First-principles data

- TiWAl₄ (Amm2, No. 38): EAM (force field) volume 17.0 Å³ per atom
- ScAlN2 (R-3m), +3% uniaxial strain along [11-20]: PET-OMat-S (machine-learned potential) volume 10.2 Å³ per atom
- Ta₂Nb₂WC₅ (R3̄m, No. 166), (0001) biaxial strain, ε = -2%: PET-MAD-S 1.6 (machine-learned potential) volume 10.8 Å³ per atom
- Mg₈S₇Se (P3m1, No. 156): DFT (PBEsol) volume 22.9 Å³ per atom
- KScZr₂O₆ (P4/mmm, No. 123): DFT (r2SCAN) volume 13.5 Å³ per atom
- Ge₃Si₅ (Cm, No. 8), at 4 GPa: DFT (r2SCAN) volume 20.2 Å³ per atom
- CdHgTe2 (P3m1), P3m1 order with 38% unlike pairs: DFT (PBE) volume 36.6 Å³ per atom
- Pb₂NbSnO₆ (I4/m, No. 87): DFT (PBEsol) (remark: doubtful: two programs disagree under PBEsol) volume 13.7 Å³ per atom
- FeNi₇ (C2/m, No. 12): DFT (PBEsol) volume 10.5 Å³ per atom
- NaO3F (P213): SevenNet-l3i5 (machine-learned potential) volume 14.2 Å³ per atom
- ZrTiS₄ (P4̄m2, No. 115): DFT (PBEsol) volume 18.8 Å³ per atom
- YRe₂SiC (Cmcm, No. 63), +1% strain applied along the [001] axis: SevenNet-0 (machine-learned potential) volume 15.8 Å³ per atom
- CdZn₄SSe₄ (Imm2, No. 44): DFT (PBEsol) volume 22.8 Å³ per atom
- KInSe₂ (I4̄2d, No. 122): MACE-MPA-0 (machine-learned potential) volume 34.3 Å³ per atom [measured: KInSe2 (C2/c): volume = 31.17 Å³/atom (diffraction)]
- 4H(b)-TaSe₂, (0001) biaxial strain, ε = -1.2%: PBE+D3(BJ) volume 20.4 Å³ per atom [measured: unstrained TaSe2 (P63/mmc): volume = 21.75 Å³/atom (diffraction)]
- KRbAu2 (Fm-3m), -2.4% biaxial strain in the (001) plane: DFT (LDA) volume 27.5 Å³ per atom
- CoAgCu (P3m1, No. 156): PET-OMat-S (machine-learned potential) (remark: not the ground state) volume 13.6 Å³ per atom
- HfGeSiS₆ (P2, No. 3): DFT (PBE) volume 32.7 Å³ per atom
- ZrTa₂C₃ (P3̄m1, No. 164), +1.6% strain applied along the [0001] axis: optB88-vdW volume 11.9 Å³ per atom
- Hg₂SeTe (P3m1, No. 156): PET-MAD-S 1.6 (machine-learned potential) volume 32.7 Å³ per atom
- Cd₃HgZn₂Se₆ (P3m1, No. 156): Stillinger-Weber (force field) volume 26.0 Å³ per atom
- Sb₅Al₂P₂As₅ (R3m, No. 160): MACE-MPA-0 (machine-learned potential) volume 31.3 Å³ per atom
- Pb2TiRuO6 (P4/mmm): SevenNet-0 (machine-learned potential) volume 12.6 Å³ per atom
- zinc blende AlSb, -3% strain applied along the [001] axis: DFT (PBEsol) volume 28.9 Å³ per atom [measured: unstrained AlSb (F-43m): volume = 28.86 Å³/atom (diffraction)]
- WTiO₄ (Cmmm, No. 65), (010) biaxial strain, ε = -2%: PET-OMat-S (machine-learned potential) (remark: doubtful: it relaxed to a cell whose proportions differ from the given one's by over 8%) volume 11.2 Å³ per atom
- TaSTe (P6̄m2, No. 187): PBE+D3(BJ) volume 21.5 Å³ per atom
- TaNb₃Se₈ (P2/m, No. 10): SevenNet-0 (machine-learned potential) volume 23.5 Å³ per atom
- Ge7Si3 (R3m), +1.5% biaxial strain in the (0001) plane: Tersoff (force field) volume 22.3 Å³ per atom
- KSn₂SbF₂ (P6̄m2, No. 187), at 2 GPa: DFT (PBEsol) volume 22.3 Å³ per atom
- fcc Au: RPBE volume 18.8 Å³ per atom [measured: volume = 16.88 Å³/atom (293 K, diffraction)]
- Ge3Si2 (R3m): DFT (PBEsol) volume 21.6 Å³ per atom
- AlGaHfMoO₈ (Cm, No. 8), (010) biaxial strain, ε = -1.2%: DFT (PBEsol) volume 12.0 Å³ per atom